Calculated properties

ZnGaAlS2O2 (space group C2) was studied in MACE-MPA-0 (machine-learned potential), where its cell volume per atom equals 17 Å³/atom.
As2 Sc1 Y1 (space group R-3m, No. 166) was studied in DFT (PBEsol), where its C33 equals 141.2 GPa, its C44 equals 72.12 GPa, its Poisson's ratio (Voigt–Reuss–Hill average) equals 0.238, its isotropic aggregate VP equals 5.466 km/s, its transverse sound velocity vt of the polycrystalline aggregate equals 3.204 km/s and its Debye temperature from elastic wave velocities equals 378.8 K.
CaPd3Ge (space group P4mm) was studied in DFT (PBEsol), where its calculated bandgap equals 0.0 eV.
VB2 (space group R-3m) (+1.6% uniaxial strain along [0001], other dimensions held) was studied in rSCAN, where its DOS within ~0.2 eV of EF equals 0.195 states/eV per atom.
chalcopyrite-type ZnGeP2 (-1.5% biaxial strain in the (001) plane) was studied in PET-OMat-S+D3(BJ) (machine-learned potential), where its strain energy Es equals 3.695 meV atom⁻¹ and its mean in-plane stress σ∥ (positive = tensile) equals -2.034 GPa.
CdI2-type VI2 (-1.5% uniaxial strain along [1-100]) was studied in GAM, where its net magnetization equals 1.0 μB per atom.
Within BEEF-vdW, Ta4 Zr1 (space group P-1, No. 2) is found to have a cell volume per atom of 19 Å³/atom.
Li2 S1 Sc2 Se4 Zn1 (space group Cm, No. 8) was studied in DFT (PBEsol), where its enthalpy of formation equals -1.3 eV per atom.
Within r2SCAN+D3(BJ)-ATM, ordered CdSe0.25Te0.75 (space group I-42m, No. 121) is found to have a lowest zone-center optical phonon frequency (negative if imaginary) of 35.38 cm-1.
In experiments on unstrained PtAl2 (Fm-3m), the volume is 17.20 Å³/atom (diffraction). fluorite-type PtAl2 (space group Fm-3m) (+2.4% uniaxial strain along [111]) was studied in rVV10+SOC, where its cell volume per atom equals 18 Å³/atom.
Within DFT (PBEsol), MgZnO2 (space group P-6m2) is found to have a lowest zone-center optical phonon frequency (negative if imaginary) of 197.2 cm-1, a direction-averaged lattice contribution to the thermal conductivity at 300 K of 27.87 W/mK, an in-plane (⊥ c) lattice thermal conductivity at 300 K of 22.69 W/mK, a lattice thermal conductivity parallel to c (300 K) of 38.22 W/mK and a κl,avg (300 K, no isotope scattering) of 28.92 W/mK.
Mo1 Nb3 W2 (space group P2/m, No. 10) was studied in HSE06 hybrid DFT, where its cell volume per atom equals 17 Å³/atom.
ordered BiSbS0.5Te2.5 (space group R3m, No. 160) was studied in HISS, where its calculated bandgap equals 0.8 eV.
ordered CdS0.6Te0.4 (space group I-4m2, No. 119) was studied in MACE-MPA-0 (machine-learned potential) (remark: without LO-TO splitting), where its maximum zone-center phonon frequency (no LO-TO splitting) equals 253 cm-1.
Within GW (G0W0@HSE06), CsGaSe2-mC16 (space group C2/c, No. 15) (on the lattice of CsAlSe2) is found to have a calculated direct gap Eg,dir of 4.447 eV.
Zn2STe (space group R3m) was studied in HSE06 hybrid DFT, where its cell volume per atom equals 24 Å³/atom.
B2 Co2 La1 (space group I4/mmm, No. 139) (-2% biaxial strain in the (001) plane) was studied in MACE-MPA-0 (machine-learned potential), where its cell volume per atom equals 13 Å³/atom.
SnCd4Se5 (space group I-4) (+1% biaxial strain in the (001) plane) was studied in HSE06 hybrid DFT, where its calculated direct gap Eg,dir equals 2.115 eV.
Cu2 Mn1 S3 Si1 Te1 (space group Cm, No. 8) was studied in optB86b-vdW (remark: not the ground state), where its net magnetization equals 0.6 μB per atom.
Ag2 O3 Si1 (space group P21/c, No. 14) was studied in r2SCAN meta-GGA, where its electron effective mass m* equals 0.54 m_e.
Within r2SCAN meta-GGA, ordered Sn0.25Ge0.75Pb2 (space group P3m1, No. 156) is found to have a cell volume per atom of 36 Å³/atom.
Within r2SCAN meta-GGA, Ca6ZrSe8 (space group Fm-3m) (-1.2% biaxial strain in the (111) plane) is found to have a lowest zone-center optical phonon frequency (negative if imaginary) of 76.87 cm-1, an average high-frequency dielectric constant of 5.405 and a static refractive index n(0) averaged over directions of 2.325.
Experiment gives unstrained O5 Ta2 (phase not stated) a band gap of 3.9 eV. O5 Ta2 (space group Pmmn, No. 59) (-1% uniaxial strain along [001]) was studied in DSH, where its calculated bandgap equals 4.7 eV.
Within DFT (PBEsol), Bi1 Ru1 Se1 (space group P21/c, No. 14) is found to have an electron effective mass m* of 0.40 m_e.